DFT results

1. GeO2, (001) film, about 10 Å thick: HSE06 hybrid DFT calculated smallest direct gap 4.445 eV
2. SnGe4Si in I-4m2: HSE06 hybrid DFT calculated smallest direct gap 0.647 eV
3. Zr3Se4Te2 in No. 12, atomically thin sheet, 1-layer-thick film: HSE06+D3(BJ) calculated smallest direct gap 0.721 eV
4. Ca2BaBr6(11-20) in No. 162, 3.7-Å-thick slab: r2SCAN meta-GGA calculated smallest direct gap 4.887 eV
5. PtCs4O4(010) in No. 12, 13.2-Å-thick slab: HSE06 hybrid DFT (remark: doubtful) calculated smallest direct gap 0.366 eV
6. WMoS3Se in C2/m, sheet, 1 layer: r2SCAN+rVV10 calculated smallest direct gap 1.755 eV
7. Ba2SrB2O6 in C2/m: HSE06 hybrid DFT calculated smallest direct gap 5.301 eV
8. Al2AsBi(110) in No. 122, 8.5-Å-thick slab: HSE06 hybrid DFT calculated smallest direct gap 1.705 eV
9. SnLiBr3 in No. 36, atomically thin sheet, thickness of 2 layers: rev-vdW-DF2 calculated smallest direct gap 2.749 eV
10. RhSrKH6(110) in No. 216, 5.4-Å-thick slab: HISS calculated smallest direct gap 5.133 eV
11. hexagonal La2O2S in P-3m1, (11-20) surface, 6.0 Å film: DFT (PBEsol) calculated smallest direct gap 2.377 eV
12. NaKRbSb in No. 216: HISS calculated smallest direct gap 1.565 eV, hole mass (harmonic mean over directions) 0.397 m_e
13. InLi2RbCl6(11-20) in No. 148, 12.7-Å-thick slab: HSE06 hybrid DFT calculated smallest direct gap 4.780 eV
14. SnCs2Cl2I2(100) in No. 139, 5.5-Å-thick slab: r2SCAN meta-GGA calculated smallest direct gap 3.069 eV [experiment: bulk SnCs2Cl2I2 (I4/mmm): optical gap 2.62 eV]
15. AgBaSeF in No. 129: r2SCAN meta-GGA calculated smallest direct gap 1.751 eV
16. CeCs2Cl6(111) in No. 225, 12.2-Å-thick slab: HISS calculated smallest direct gap 4.020 eV